Simulation summary

Q: What does PBE+U give for Pb2NiNb2O8 (P21/m)?
A: The maximum local spin moment is 1.770 Bohr magnetons.

Task: estimate the LDA result for cubic copper(II) selenide (CuSe) (F-43m, #216).
Answer: atomic volume 19.5 Å^3/atom
When CuSe (P63/mmc) is measured, the volume is 19.31 Å³/atom (diffraction).

Q: What does PET-OMat-S (machine-learned potential) give for cubic tetrairon nitride (Fe4N) (Pm-3m, #221)?
A: The min. optical phonon freq. at Γ (imag. as negative) is 139.4 cm-1.

Task: estimate the LDA result for a two-dimensional (2D) nanosheet of Nb2CS2 (uniaxial Δa/a_0 = +3% at fixed transverse dimensions, with a the shortest lattice vector).
Answer: N(E) within ~0.2 eV of E_F 0.297 states/eV per atom, E_strain 10.58 meV/atom and in-plane uniaxial stress (+ tensile, − compressive) 6.419 N/m

Q: What does rigid-ion Morse (force field) give for alpha-PbO2-type germanium dioxide?
A: The bulk elastic modulus is 278 GPa.
Experiment gives it a bulk modulus of 256 GPa (powder, diamond-anvil X-ray diffraction).

Task: estimate the optB88-vdW result for orthorhombic Al3B5As8 (Pmm2, #25).
Answer: theoretical minimum vertical band gap 0.949 eV

Task: estimate the r²SCAN result for rhombohedral ordered Sn0.5Si0.5O2 (R-3m, #166) (8 GPa) (remark: doubtful).
Answer: hole conductivity effective mass (directional harmonic mean) 3.822 m_e

Q: What does MACE-MPA-0 (machine-learned potential) give for rhombohedral BaMgSe2 (R-3m, #166) (2 GPa) (remark: without LO-TO splitting)?
A: The maximum zone-center phonon frequency (no LO-TO splitting) is 238 cm-1.

Task: estimate the LDA result for MnFeCo3Ni3 (Pmmm).
Answer: N(E) within ~0.2 eV of E_F 1.294 states/eV per atom, spin polarisation in the vicinity of the Fermi level 21.49 % and maximum local spin moment 2.509 Bohr magnetons

Task: estimate the LDA result for rhombohedral CaPbSe2 (R-3m, #166).
Answer: min. optical phonon freq. at Γ (imag. as negative) 73.47 cm-1

Q: What does PBE give for Ru3Rh (P-6m2)?
A: The N(E) within ~0.2 eV of E_F is 0.901 states/eV per atom, the mean carrier speed at the Fermi energy is 5.189 10⁵ m/s, the Voigt–Reuss–Hill shear modulus is 166.7 GPa, the VRH Young's modulus is 421.1 GPa, the C11 is 536.3 GPa and the C12 is 180.0 GPa.

Task: estimate the LDA result for monoclinic NiCu (C2/m, #12) (uniaxial [010] strain of +1.2%).
Answer: theoretical energy gap 0.00 eV

Q: What does WC give for KMgP (P4/nmm) (-3% biaxial strain in the (110) plane)?
A: The theoretical energy gap is 1.95 eV.

Task: estimate the PBE result for orthorhombic platinum digermanide (PtGe2) (Pnnm, #58) (+0.5% biaxial strain parallel to (100)).
Answer: theoretical energy gap 0.00 eV
As measured, unstrained PtGe2 (Pnnm) has a band gap of 0 eV (metallic, no gap).

Task: estimate the PBEsol result for trigonal AgAuCuSn (P3m1, #156) (-3% biaxial strain parallel to (0001)).
Answer: N(E) within ~0.2 eV of E_F 0.406 states/eV per atom, mean carrier speed at the Fermi energy 9.137 10⁵ m/s and ⟨σ_∥⟩ (tension positive) -2.796 GPa

Q: What does PBE+D3(BJ) give for hexagonal NbW3S8 (P-6m2, #187) (-1% biaxial strain parallel to (0001))?
A: The length of lattice vector a is 3.156 Å, the c-axis length is 24.15 Å, the ρ is 7.181 g/cm3, the ⟨d_NN⟩ is 2.414 Å, the smallest first-neighbour distance of niobium is 2.436 Å and the largest Nb–ligand distance in the first coordination shell is 2.436 Å.

Task: estimate the r2SCAN+rVV10 result for a two-dimensional (2D) nanosheet of titanium dibromide (TiBr2) (+2.4% uniaxial strain along the shortest lattice vector).
Answer: E_strain 4.282 meV/atom and in-plane uniaxial stress (+ tensile, − compressive) 1.596 N/m

Task: estimate the HSE06@PBE result for BaAg2Se2 (I4/mmm).
Answer: theoretical energy gap 1.36 eV

Q: What does LDA give for SiS2 (P63/mmc) (remark: doubtful: it includes the strain energy of another functional's geometry)?
A: The energy difference ΔE with respect to the Ibam phase is 437.6 meV/atom.

Q: What does PET-MAD-S 1.6 (machine-learned potential) give for WTi3Si4 (Pmm2)?
A: The bulk elastic modulus is 148 GPa.

Task: estimate the PBE result for monoclinic Cs4Sb3Br3 (Cm, #8).
Answer: N(E) within ~0.2 eV of E_F 0.655 states/eV per atom

Q: What does MACE-MPA-0 (machine-learned potential) give for cubic Ca2AuN (Fm-3m, #225)?
A: The enthalpy of formation is -0.27 eV atom⁻¹.

Q: What does PET-MAD-S 1.6 (machine-learned potential) give for monoclinic CoNiSi4 (C2/m, #12) (uniaxial [001] strain of -1.5%)?
A: The E_strain is 2.091 meV/atom and the uniaxial normal stress (compression negative) is -3.470 GPa.

Task: estimate the MACE-MPA-0 (machine-learned potential) result for orthorhombic ordered Cd1.5Zn1.5Ga (Amm2, #38).
Answer: min. optical phonon freq. at Γ (imag. as negative) 18.06 cm-1